Formula, Symmetry, Case, Functional, Remark, Result, experimental value
Mo₂V (001), "C2/m, no. 12", 13.1 Å thin film, HSE, -, calculated energy band gap 0.00 eV, -
Ag3TeSe3Br, R3m, "P substituting for Se, 1 in 12", SCAN+rVV10, -, calculated HOMO-LUMO gap 0.348 eV, -
TiSbTe, Immm, "(100) surface, 11.1 Å film", HISS, -, calculated energy band gap 0.00 eV, -
Pd₂Cr₃, "I4/mmm, no. 139", -, GGA-PBEsol, -, "C33 283.8 GPa; C44 89.99 GPa; VRH Poisson's ratio 0.341; longitudinal acoustic velocity (polycrystalline average) 5.974 km s⁻¹; speed of sound (shear waves, polycrystal) 2.933 km s⁻¹; elastic Debye temperature θD 421.1 K", -
NbCaBa₂O₆ (010), "C2/m, no. 12", 5.9 Å thin film, GGA-PBEsol, -, electron work function 5.09 eV, -
Bi₂Ca₂O₇, "Imma, no. 74", "Mo substituting for Bi (Mo_Bi) (site 2 of 2), substituted fraction x = 1/8", HSE, -, calculated largest energy gap near the Fermi level 2.020 eV; calculated HOMO-LUMO gap 0.000 eV, -
Al₃Pt₃ZrHf₂, "Amm2, no. 38", -, HSE, doubtful: it includes the strain energy of another functional's geometry, formation energy from the elements -1.19 eV atom⁻¹, -
ordered In₀.₈₇₅Ga₀.₁₂₅Se, "Cm, no. 8", "sheet, 1-layer slab", HSE06+D3(BJ), -, effective mass of electrons 0.19 m_0, -
SnSe, "P2₁/m, no. 11", "sheet, thickness of 4 layers", r²SCAN, "doubtful: the cells may differ in a second way, such as a distortion that only some of them made, so their differences needn't come from the stated change", E_vac − E_VBM 4.35 eV, "SnSe (orthorhombic (GeS-type, Pnma)): ionisation energy 4.92 eV ((100) face, XPS secondary cut-off)"
scrutinyite (PbO₂), -, "C substituting for Pb (C_Pb), substituted fraction x = 1/8", LDA, doubtful: it includes the strain energy of another functional's geometry, ΔE_sub 3.34 eV, -
Nb3V2Ru3, Amm2, -, r²SCAN, -, D_calc 9.390 g cm⁻³; average nearest-neighbour interatomic distance 2.661 Å; lattice parameter a 4.398 Å; b lattice parameter 8.818 Å; c-axis lattice parameter 6.236 Å; average distance d_avg from V to the 8 nearest atoms 2.689 Å, -
Zn₄Be₂SeTe₅, "Cm, no. 8", "neutral missing Be atom (v_Be) (next to 4 Te), 36-site supercell", r²SCAN, -, mean radial displacement of the defect's first coordination shell (positive outward) -0.012 Å; max. displacement of host atoms 0.138 Å, -